DFT results

Compound	Space group	Functional	Bulk modulus [GPa]	experimental value
CsAg2Cl2I	P21/m	PET-OMat-S (machine-learned potential)	6	-
Hg3ZnSeSTe2	Cm	GGA-PBEsol	49	-
Ga3Al3AsSb5	Cm	PET-OMat-S (machine-learned potential)	48	-
Hg2ZnSeTe2	Imm2	GGA-PBEsol	48	-
SnSiO4	Cmmm	rigid-ion Morse (force field)	259	-
Ge3Si3N8	R-3m	GGA-PBE	255	-
Sc4MgZnS8	F-43m	PET-OMAD-S (machine-learned potential)	75	-
CdZnAs2S6	C2	PET-OMat-S+D3(BJ) (machine-learned potential)	31	-
HfZrTi4V2Si8	Cmmm	PET-OMat-S (machine-learned potential)	131	-
AgTeSe2	I4/mmm	MACE-MPA-0 (machine-learned potential)	58	-
Bi4Sb4S6TeSe5	Pm	PET-OMat-S+D3(BJ) (machine-learned potential)	32	-
MgZnO2	P-4m2	GGA-PBE	122	-
SnGe4Si	Imm2	GGA-PBEsol	65	-
zinc-blende AlAs	F-43m	PET-MAD-S 1.6+D3(BJ) (machine-learned potential)	70	bulk modulus 74 GPa (X-ray diffraction in a diamond anvil cell)
SnC2Si9	P3	GFN1-xTB (tight binding)	114	-
Cd3SSeTe	Cm	Stillinger-Weber (force field)	51	-